Calculated properties

Crystal; Symmetry; System; Theory; Remark; Result; measured
Hf3SnZr2; #25; -; GGA-PBE; -; density of electronic states g(E) within roughly 0.4 eV on either side of the Fermi level 0.935 states/eV per atom; -
gallium mononitride; -; (10-10)-oriented surface, 8.4 Å film; HSE06@PBE; -; E_vac − E_CBM 3.87 eV; electron affinity = 4.06 eV ((10-10) face, scanning tunnelling spectroscopy in vacuum)
AgCu2Sn; #63; (001)-oriented surface, 6.6 Å film; r²SCAN; -; vacuum work function 4.57 eV; -
tetragonal zinc diphosphide; -; (001)-oriented surface, 9.2 Å film; GGA-PBEsol; -; ionization energy 5.06 eV; -
BaFe2O8P2; #2; (100)-oriented surface, 4.0 Å film; vdW-DF-C09; -; net spin moment 0.62 μB/atom; -
AlCu2Sn; #187; -; GGA-PBEsol; -; "a 3.932 Å; lattice constant c 4.957 Å"; -
CuSbSr; #194; neutral vacancy on the Cu sublattice, 24-atom cell, from the pure elements; PBE+D3(BJ); doubtful: it includes the strain energy of another functional's geometry; ΔE_f 0.23 eV; -
rock salt hafnium(III) nitride; -; (001)-oriented surface, 4.5 Å film; GGA-PBE; -; density of electronic states g(E) within roughly 0.2 eV on either side of the Fermi level 0.471 states/eV per atom; -